DFT results

| Crystal | Space group | System | measured | Theory | Remark | Atomic volume [Å^3/atom] |
|---|---|---|---|---|---|---|
| AgGaO2 | P3m1 | - | AgGaO2 (Pna21): volume = 13.59 Å³/atom (293 K, diffraction) | DFT-PBEsol | - | 11.5 |
| AuAl | P21/m | +1.5% [001] uniaxial strain | - | PET-OMAD-S (machine-learned potential) | doubtful: it relaxed to a cell whose proportions differ from the given one's by over 8% | 17.0 |
| Co6NiTa2Si2 | P3m1 | - | - | hybrid DFT (HSE06) | - | 11.8 |
| C6H4Br2S | P21/c | under 1.5 GPa pressure | C6H4Br2S (P21/c) at ambient pressure: volume = 14.62 Å³/atom (173 K, diffraction) | rVV10 | - | 12.9 |
| SnAs4Se7 | P-3m1 | - | - | r2SCAN+rVV10 | - | 23.6 |
| Cd2Hg2SeTe3 | Fmm2 | - | - | DFT (r2SCAN) | - | 33.8 |
| PtP | R-3m | (0001) biaxial strain, ε = -1.5% | - | PET-MAD-S 1.6 (machine-learned potential) | - | 16.5 |
| Ge2Si7C | R3m | - | - | DFT (r2SCAN) | - | 18.8 |
| TiCo3Al2 | P4/mmm | - | - | MACE-MPA-0 (machine-learned potential) | - | 12.2 |
| PICl6 | P-421m | under 2 GPa pressure | - | r2SCAN+D3(BJ) | - | 26.6 |
| BaAgPbGa2 | Imm2 | - | - | DFT (r2SCAN) | - | 25.9 |
| Fe7TlN2 | P4/mmm | - | - | SOGGA | - | 10.7 |
| Mo2TaNbAs6 | Cm | under 6 GPa pressure | - | hybrid DFT (HSE06) | - | 17.1 |
| As3N5 | C2/c | under 20 GPa pressure | - | PET-OMAD-S+D3(BJ) (machine-learned potential) | - | 11.0 |
| HfAg4Zn | F-43m | - | - | DFT (r2SCAN) | - | 18.1 |
| V2NbGe2 | P4/mbm | - | - | DFT (r2SCAN) | - | 14.9 |
| Ag3TaSSe3 | R3m | (11-20) biaxial strain, ε = +1% | - | PET-OMat-S (machine-learned potential) | - | 30.6 |
| Sn7S6Se | R-3 | (11-20) biaxial strain, ε = +2.25% | - | DFT (r2SCAN) | - | 25.6 |
| PbS | Amm2 | - | PbS (Fm-3m): volume = 25.98 Å³/atom (200 K, diffraction) | hybrid DFT (HSE06) | - | 32.4 |
| Sc7V2Te2 | Imm2 | - | - | DFT-PBEsol | - | 21.9 |
| PSF3 | Pmn21 | at 8 GPa | - | r2SCAN+D3(BJ) | - | 13.3 |
| FeNiTe | P-3m1 | - | - | r2SCAN+rVV10 | doubtful | 17.9 |
| SrAuGe2 | Cmcm | (001) biaxial strain, ε = +1% | - | MACE-MPA-0 (machine-learned potential) | - | 24.0 |
| In2Ga2P2AsSb | C2 | - | - | PET-OMat-S (machine-learned potential) | - | 26.5 |
| GaInAl2N4 | C2/m | - | - | SCAN+rVV10 | - | 9.6 |
| FeGa6Ge2 | P-62m | - | - | optPBE-vdW | - | 17.6 |
| MnSe | P63/mmc | - | MnSe (P63mc): volume = 24.70 Å³/atom (diffraction) | hybrid DFT (HSE06) | not the ground state; doubtful: it relaxed to a cell whose proportions differ from the given one's by over 8% | 20.9 |
| ScNiGa5 | P4/mmm | - | - | SevenNet-0 (machine-learned potential) | - | 16.6 |
| rubidium cobalt fluoride (RbCoF3) | P4/mmm | - | - | SevenNet-0 (machine-learned potential) | - | 14.5 |
| CuTa3Nb2Ru6 | P4mm | - | - | HISS | - | 15.2 |
| SnGe2Se3 | P21/m | - | - | rev-vdW-DF2 | - | 25.4 |
| GaBr2I | C2/m | under 2 GPa pressure | - | rev-vdW-DF2 | - | 32.2 |